Within HSE06@PBE, ordered ZrSn0.5Si0.5O4 [I-4m2] (+2% biaxial strain in the (001) plane, other dimensions held) is found to have a calculated smallest valence-to-conduction band gap at the same k-point of 4.960 eV.
cubic K3Bi [Fm-3m] was studied in optB88-vdW, where its calculated VBM–CBM gap equals 0.33 eV.
Fe3RhN [Pm-3m] was studied in PBEsol, where its DOS near EF (about ±0.2 eV) equals 1.047 states/eV per atom, its spin polarization ratio near the Fermi energy equals -18.46 % and its maximum site-projected spin moment equals 2.414 μB.
Ca4Nb2O9 [P-3m1] was studied in PBE, where its volume equals 14.5 A^3/atom.
Within PBEsol, Ti3NiSi4 [Pm] (at 2.5 GPa) is found to have a total density of states (TDOS) at EF of 0.489 states/eV per atom.
Ru5Co [P-3m1] was studied in PBE, where its calculated VBM–CBM gap equals 0.00 eV.
Within LDA, fluorite-type CoSi2 is found to have a bulk modulus B0 of 202 GPa. In experiments on CoSi2 (Fm-3m), the bulk modulus is 158 GPa (298 K, 660 Å film on Si(100), from fitted C11 and C12, Brillouin scattering).
La4CuFeO8 [Cmmm] was studied in r²SCAN, where its magnetic moment equals 0.25 Bohr magnetons per atom.
ordered Cs2Hf0.5Zr0.5I6 [R-3m] (+1% biaxial strain in the (10-10) plane) was studied in PBEsol, where its volume equals 43.2 A^3/atom.
InCuO [Cmme] was studied in PW91, where its ΔEf equals -0.49 eV per atom.
TiSiC2 [P3m1] (-2.4% uniaxial strain along [11-20]) was studied in PBEsol, where its mean transverse strain ε_trans equals 0.583 %.
CeMg [Pm-3m] (+1.6% uniaxial strain along [001]) was studied in PET-OMat-S (machine-learned potential), where its volume equals 28.1 A^3/atom. Measurements on unstrained CeMg (Pm-3m) find a volume of 29.61 Å³/atom (diffraction).